According to r2SCAN, the (10-10) surface of AlO(NO3) (P61) has a surface energy per unit area of 0.45 J/m2. According to r2SCAN, pyroxene CaNiGe2O6 has a volume of 11.7 Å³/atom. According to r2SCAN+U+rVV10, CuNi2O4 (P-1) has a ΔHf of -0.84 eV atom⁻¹. According to r2SCAN, NiInGe (C2/m) has a theoretical E_gap of 0.00 eV. According to r2SCAN, In4Si (P21/m) has a mass per unit volume of 6.25 g/cm^3, a cohesive energy of the solid of 2.84 eV atom⁻¹ and a density of states at the Fermi level of 0.32 per eV per atom. According to r2SCAN+rVV10, NiS (F-43m) has a volume of 15.5 Å³/atom. Experiment gives NiS (R3m) a volume of 13.96 Å³/atom (diffraction). At the r2SCAN level, Ba2Ti2Te5 (P212121) shows a mass per unit volume of 5.37 g/cm^3, an energy relative to competing phases of 46 meV/atom and a cohesive energy of the solid of 4.13 eV atom⁻¹. At the r2SCAN level, CrCo7Ga16 (P4/mmm) shows a net spin moment of 0.00 μB/atom. At the r2SCAN level, MgMn4Ge3 (Cmcm) shows a largest atom-resolved magnetic moment of 3.61 μB, a saturation magnetisation μ_0M_s of 0.00 T, an abs(P(EF)) of 0.00 % and an energy gain of the FM state over the most stable alternative spin configuration of -18 meV per magnetic atom. At the QSGW level, Tl4SiO4 (I41/a) shows a theoretical E_gap of 4.76 eV. According to G₀W₀@r2SCAN, ThNI (P4/nmm) (gap: G0W0, wavelength: 589, thickness: 500) has a theoretical G0W0 band gap to which the spectrum is shifted of 4.19 eV. According to LDA, Nb3Mn3GaGe2 (P-62m) has a B0 of 206 GPa. According to HSE06, CuAs2 (P21/c) has an energy released on O2 uptake of 3.94 eV per molecule and a first-step gravimetric O2 capacity of 16.9 %. At the r2SCAN level, Ti5Ge (P21/m) shows a mass per unit volume of 5.25 g/cm^3, an energy relative to competing phases of 61 meV/atom, a cohesive energy of the solid of 4.82 eV atom⁻¹ and a density of states at the Fermi level of 0.63 per eV per atom. At the r2SCAN level, Fe2OsAl (P4/nmm) shows a shear modulus μ of 97 GPa and a Young's modulus (Y) of 249 GPa. According to HSE06, BaAcGe3 (Fmmm) has a volume of 31.2 Å³/atom. At the r2SCAN level, PdO (Fm-3m) shows a theoretical E_gap of 0.47 eV. Experiment gives PdO (P42/mmc) an optical gap of 0.6 eV (298 K, diffuse reflectance). At the r2SCAN level, TcAu2Tl5 (P321) shows a mass per unit volume of 12.02 g/cm^3, an energy relative to competing phases of 64 meV/atom, a cohesive energy of the solid of 2.92 eV atom⁻¹ and a density of states at the Fermi level of 0.49 per eV per atom. At the r2SCAN level, Sc2HfN (C2221) shows a ΔHf of -0.95 eV atom⁻¹. According to r2SCAN, MgFeGa (Cmcm) has a mass per unit volume of 5.40 g/cm^3, an energy relative to competing phases of 7 meV/atom, a cohesive energy of the solid of 3.21 eV atom⁻¹ and a density of states at the Fermi level of 0.40 per eV per atom. At the r2SCAN level, Hf5Fe2Cu (R-3m) (remark: the magnetic order is undecided) shows a net spin moment of 0.29 μB/atom. At the r2SCAN level, the (30-31) face of FeNi3 (P63/mmc) shows a work function of 4.68 eV. At the r2SCAN level, Al3O4 (C2/m) shows a mass per unit volume of 2.94 g/cm^3, an energy relative to competing phases of 83 meV/atom and a cohesive energy of the solid of 6.23 eV atom⁻¹. At the r2SCAN+rVV10 level, Mn2Au3Sb3 (P-1) shows a largest atom-resolved magnetic moment of 4.18 μB, a saturation magnetisation μ_0M_s of 0.00 T, an abs(P(EF)) of 0.00 % and an energy gain of the FM state over the most stable alternative spin configuration of -41 meV per magnetic atom. At the r2SCAN level, Ta2O5 (I41/amd) shows a net spin moment of 0.00 μB/atom. At the r2SCAN level, Mn3RhH (P-4m2) shows a shear modulus μ of 51 GPa and a Young's modulus (Y) of 133 GPa. According to r2SCAN, Ni5B3 (P4/mmm) has a ΔHf of -0.14 eV atom⁻¹. According to r2SCAN+U, CaTiP2O6 (P21) has a volume of 13.4 Å³/atom. According to r2SCAN, the (111) face of NiTh5N4 (Cmcm) (no spin) has a surface energy per unit area of 1.19 J/m2. At the r2SCAN+rVV10 level, Cu2TiO3(SeO3) (P-1) shows a mass per unit volume of 4.95 g/cm^3, an energy relative to competing phases of 47 meV/atom and a cohesive energy of the solid of 4.84 eV atom⁻¹. At the r2SCAN level, the (011) face of Ag2SeO3 (P21/c) shows a surface energy per unit area of 0.24 J/m2. According to r2SCAN, FeCo3 (Fm-3m) has a mass per unit volume of 8.64 g/cm^3, an energy relative to competing phases of 29 meV/atom, a cohesive energy of the solid of 4.79 eV atom⁻¹ and a density of states at the Fermi level of 0.89 per eV per atom.